Computed values

When an As<sub>N</sub> center (site 1 of 3) in monoclinic ordered Ta<sub>0.4</sub>Nb<sub>0.6</sub>N (space group C2, no. 5) (6.67% As) is calculated with DFT-r2SCAN, the lattice constant a is 10.71 Å, the lattice constant b is 5.175 Å, the lattice constant c is 4.180 Å, the mean distance from the doped site to its 6 nearest neighbours is 2.394 Å and the change in volume per atom is 4.239 %.
We ran DFT-PBE on a Cu<sub>Zn</sub> center in monoclinic zinc tungstate (1 in 4) and found that its lattice constant a is 4.733 Å, its lattice constant b is 5.862 Å, its lattice constant c is 4.950 Å, its mean distance from the doped site to its 6 nearest neighbours is 2.124 Å and its change in volume per atom is 0.004 %.
When Ni6In2BiSb (space group P2) is calculated with DFT-PBEsol, the lattice constant a is 4.159 Å, the lattice constant b is 7.303 Å and the lattice constant c is 5.128 Å.
When orthorhombic tridymite (silica) (space group C222<sub>1</sub>, no. 20) is calculated with DFT-PBE, the lattice constant a is 5.032 Å, the lattice constant b is 8.909 Å, the lattice constant c is 8.406 Å, the density is 2.118 g/cm³, the mean distance to the nearest neighbour is 1.631 Å and the shortest distance between two atoms is 1.625 Å. In experiments on SiO2 (C2221), a = 5.034, b = 8.755, c = 8.212 Å (diffraction, on the paper's own axes) and the density is 2.26 g/cm³ (α-tridymite, natural mineral).